Calculated properties

formula	space group	system	method	remark	result	measured
zinc-blende TeZn	-	ε$_{biax}$ = +1.5% in the (110) plane, all other strains zero	DFT-PBEsol	-	average nearest-neighbor distance ⟨d$_{NN}$⟩ 2.648 Å; distance from zinc to the closest atom in its first coordination shell 2.648 Å; maximum distance from Zn to its first-shell neighbors 2.658 Å	-
B$_{8}$CrW	No. 12	(001) biaxial strain, ε = +3.6%	WC	-	electronic DOS in a window of about ±0.2 eV centered on the Fermi energy 0.137 states/eV per atom	-
GaInO$_{6}$Y$_{2}$	No. 187	shear strain of +2.4% between the [11-20] and [0001] directions	DFT-PBE	-	average nearest-neighbor distance ⟨d$_{NN}$⟩ 2.082 Å; distance from oxygen to the closest atom in its first coordination shell 1.882 Å; maximum distance from O to its first-shell neighbors 2.332 Å	-
AgAl$_{3}$	No. 65	uniaxial strain ∥ [010]: -0.8%	DFT-PBEsol	-	calculated band gap 0.00 eV	-
AsGaIn$_{4}$P$_{4}$	No. 160	-	GFN1-xTB (tight binding)	-	atomic volume 25.8 Å³/atom	-
CaO$_{6}$Sn$_{2}$Sr	No. 123	-	TASK	doubtful	reciprocal of the direction-averaged inverse hole effective mass 0.985 mₑ	-
LaRu$_{3}$Si$_{2}$	No. 191	-	PET-MAD-S 1.6 (machine-learned potential)	-	atomic volume 16.7 Å³/atom	LaRu3Si2 (P63/m): volume 16.55 Å³/atom (diffraction)
AgAl$_{3}$Li$_{2}$O$_{6}$	No. 12	(001) biaxial strain, ε = -2.4%	DFT-r2SCAN	-	calculated band gap 2.95 eV	-